First-principles data

DFT-LDA predicts that AlGaTeS (No. 156) has a V/N of 24.9 Å³ per atom.

MACE-MPA-0 (machine-learned potential) gives NiTaSi (No. 216) ((001)-plane biaxial strain: +1%) a V/N of 15.1 Å³ per atom.

GGA-PBEsol gives IrMnHf$_{2}$ (No. 225) a V/N of 16.1 Å³ per atom.

HSE predicts that chalcopyrite cadmium tin diarsenide (No. 122) ((100)-plane biaxial strain: -1.5%) has a V/N of 27.9 Å³ per atom.

HSE predicts that SrLa2TiO6 (C2/m) has a V/N of 14.5 Å³ per atom.

r²SCAN predicts that Zn$_{3}$PtY$_{3}$Si$_{2}$ (No. 189) has a V/N of 19.2 Å³ per atom.

DFT-LDA gives Bi$_{2}$PtCa (No. 187) a V/N of 27.2 Å³ per atom.

WC predicts that Sn$_{2}$InFe$_{3}$ (No. 191) (remark: not the ground state) has a V/N of 17.6 Å³ per atom.

r²SCAN predicts that AlCoIrTi (No. 216) has a V/N of 13.4 Å³ per atom.

GGA-PBEsol predicts that HfYSbO$_{6}$ (No. 149) has a V/N of 13.1 Å³ per atom.

PET-OMAD-S (machine-learned potential) gives Heusler InPd$_{2}$Ti a V/N of 16.1 Å³ per atom.

DFT-LDA gives B20 rhodium monogermanide a V/N of 13.9 Å³ per atom. Measurements on RhGe (Pnma) find a volume of 15.01 Å³/atom (diffraction).

r²SCAN predicts that LaPdGaZn (R3m) has a V/N of 21.2 Å³ per atom.

GGA-PBEsol gives Au$_{9}$V$_{2}$Nb (No. 164) a V/N of 16.9 Å³ per atom.

r2SCAN+D4 predicts that InSbTe$_{3}$ (No. 160) has a V/N of 32.4 Å³ per atom.

HSE06+D3 predicts that selenium monosulfide (No. 1) has a V/N of 29.0 Å³ per atom.